Simulation summary

In experiments on RuSb2Te (alloy, Im-3), the thermal conductivity is 2.8 W/(m K) (295 K, less the electrons' part, measured total less Wiedemann-Franz part). RuSb2Te in P21/c (temperature: 300, grain: 50) was studied in r2SCAN meta-GGA, where its lattice thermal conductivity in its best direction at 300 K by the Boltzmann equation in r2SCAN equals 10.90 W/(m K), its mean lattice thermal conductivity with one isotope of each element at 300 K by the Boltzmann equation in r2SCAN equals 10.61 W/(m K), its share of the heat-carrying phonons' scattering that is by four-phonon collisions at 300 K by the Boltzmann equation in r2SCAN equals 3.0 %, its free path beyond which half of the heat is carried at 300 K by the Boltzmann equation in r2SCAN equals 164.1 nm, its lattice thermal conductivity along a at 300 K by the Boltzmann equation in r2SCAN equals 10.85 W/(m K) and its lattice thermal conductivity along b at 300 K by the Boltzmann equation in r2SCAN equals 9.86 W/(m K).
Mg2Pt3O8 in R3m was studied in r2SCAN meta-GGA, where its lattice thermal conductivity in its best direction at 300 K by the Boltzmann equation in r2SCAN equals 39.11 W/(m K).